DFT results

Calculations on a (100) slab of Sr₂IrO₃ (thickness t ≈ 7 Å (ordered-cell indices), Rh substitution at the outermost Ir sites) with PBEsol yield a net magnetic moment μ of 0.02 μB per atom. With HSE06, we obtain for the (10-10) surface of Ti2AlN (space group P63/mmc) (5.1 Å film) a WF of 4.16 eV. Calculations on a neutral P-on-As antisite (next to 3 Ga and 1 In) in InGa₂PAs₂ (space group Cm, no. 8) (36-atom cell, chemical potentials of the pure elements) with vdW-DF2 (remark: doubtful: it includes the strain energy of another functional's geometry) yield a formation energy of -0.38 eV. With HSE06, we obtain for the (110) surface of CrTaC2 (space group P4/mmm) (4.3 Å film) (remark: doubtful: it includes the strain energy of another functional's geometry) a surface energy γ of 2.07 J/m². With PBEsol, we obtain for a neutral O vacancy (2-fold site) in KLaTi2O6 (space group C2/m) (30-atom cell, from the pure elements) a formation energy of 5.91 eV. With r²SCAN+SOC, we obtain for the (100) face of Zr₂AuGe₂ (space group P4/mbm, no. 127) (3.4 Å thin film) a D(E) averaged from about 0.2 eV below to about 0.2 eV above EF of 0.797 states/eV per atom. Calculations on a neutral Co vacancy in Ti3CoPd2 (space group P4/mmm) (24-atom cell, from the pure elements) with PBEsol yield a formation energy of 1.81 eV. With r2SCAN, we obtain for Ta substituting for Y in C15 YCo₂ (1 of 8 replaced) (remark: doubtful: two programs disagree under PBEsol) a cell spin magnetic moment of 15.46 μB. With PBEsol, we obtain for a neutral Pt vacancy (site 2 of 4) in Sc₂VPt₉ (space group P4/mmm, no. 123) (supercell of 24 atoms) (remark: doubtful) a cell spin magnetic moment of 0.984 μB and a largest local spin magnetic moment μ_spin of 0.669 μB. With PBEsol, we obtain for a (001) slab of Ca₄PtAu (thickness t ≈ 11 Å (ordered-cell indices), Sr substitution at the outermost Ca sites) an average nearest-neighbour interatomic distance of 2.880 angstrom, a vertical distance between the top and bottom atoms of 9.975 angstrom and a first-neighbor distance from a substitutional site to the film's host atoms of 2.934 angstrom. With HSE06, we obtain for neutral H at an interstitial site in Ca₆MoO₈ (space group Fm3̄m, no. 225) (supercell of 30 atoms) a D(E) averaged from about 0.4 eV below to about 0.4 eV above EF of 0.027 states/eV per atom, a spin polarization near the Fermi level of 99.97 %, a cell spin magnetic moment of 5 μB and a largest local spin magnetic moment μ_spin of 1.756 μB. Calculations on the (001) face of PdAgO₂ (space group P2/m, no. 10) (19.6 Å thin film) with PBEsol yield a surface energy γ of 0.92 J/m². With PBEsol, we obtain for Ru substituting for W in scheelite-type BaWO4 (space group I41/a) (1 in 8) (remark: doubtful: two programs disagree under PBEsol) a ΔE_sub of 6.33 eV. Calculations on KCuHfS₃ (space group Cmcm, no. 63) with r2SCAN yield a cell length a of 3.724 angstrom, a b-axis lattice constant of 14.11 angstrom and a cell parameter along the c axis of 9.751 angstrom. Measurements on it find a = 3.717, b = 14.011, c = 9.766 Å (database listing of the structure in Z. Kristallogr. NCS 213, on the paper's own axes). With BEEF-vdW, we obtain for Pb substituting for Mn in Rb₂MnF₅ (space group P4/mmm, no. 123) (1 of 4 replaced) (remark: doubtful: it includes the strain energy of another functional's geometry) a ΔE_sub of 2.24 eV. With rVV10, we obtain for a neutral Br vacancy (5-fold site) in KSnFBr₂ (space group P2₁/m, no. 11) (supercell of 30 atoms) a cell spin magnetic moment of 1 μB and a largest local spin magnetic moment μ_spin of 0.068 μB.